Calculated properties

Crystal & Space group & Case & Method & Remark & Theoretical minimum direct band gap [eV] & measured \\
\hline
BeZnTe2(010) & Cm, #8 & 4.1 Å thick film & HISS & - & 3.825 & - \\
InAl2BAs4(11-20) & R3m, #160 & 9.8 Å thick film & HSE06 & - & 1.344 & - \\
NH4At(110) & P-43m, #215 & 12.3 Å thick film & HSE06 & - & 3.183 & - \\
CsRbPdSe2 & Imm2, #44 & - & r2SCAN+SOC & - & 1.572 & - \\
Sr2La2O5 & Cmce & (001) surface, 13.6 Å film & PBEsol & - & 2.747 & - \\
BiVO4(010) & Pbcn, #60 & 11.9 Å thick film & HISS & - & 4.547 & - \\
KBiSSe(11-20) & R3m, #160 & 10.4 Å thick film & HSE06 & - & 2.025 & - \\
Sr2VN3(001) & C2/c, #15 & 18.3 Å thick film & HISS+SOC & - & 3.165 & - \\
In3GaN2As2(010) & Cm, #8 & 9.6 Å thick film & HISS & - & 1.445 & - \\
tetragonal YOCl(100) & - & 7.7 Å thick film & HSE06@PBE & - & 6.167 & - \\
CdZn2Te3(010) & Imm2, #44 & 6.6 Å thick film & HISS & - & 2.768 & - \\
TlOCl & Pmmn, #59 & 2D sheet, number of layers: 2 & HSEsol & - & 2.446 & - \\
IrBiSe & P213 & - & r2SCAN+D3(BJ)-ATM & - & 1.258 & - \\
Rb4KF5 & I4/mmm, #139 & - & GAM & - & 5.464 & - \\
NaCaCoH6 & F-43m, #216 & - & HSE06 & - & 4.498 & - \\
Ge2SSe & Pmc21, #26 & - & HSE06@PBE & - & 1.683 & Ge2SSe (alloy, Pnma): smallest direct gap = 1.38 eV (polarised absorption and photoreflectance) \\
LiGaPb2O6 & P-31m & (10-10) surface, 9.3 Å film & HSEsol & - & 1.897 & - \\
Cs5CuBi2 & R-3m & (11-20) surface, 9.7 Å film & HISS+SOC & doubtful: the gap is so narrow that the bands may be crossed or inverted & 0.147 & - \\
In2AlN3(100) & I-4m2, #119 & 5.1 Å thick film & HSE06 & - & 1.446 & - \\
Cd4HgSSe4(100) & Imm2, #44 & 4.3 Å thick film & HSE06 & - & 2.458 & - \\
Cs2AgBiCl6(100) & I4/m, #87 & 15.1 Å thick film & SG4 & - & 2.058 & - \\
MgAl2GeO6(110) & C2/c, #15 & 12.5 Å thick film & HISS & - & 4.547 & - \\
CsPbAs(010) & R3m, #160 & 6.5 Å thick film & HISS & - & 0.906 & - \\
Mg2PbS3 & P-3m1 & (11-20) surface, 7.6 Å film & HSE06 & - & 2.429 & - \\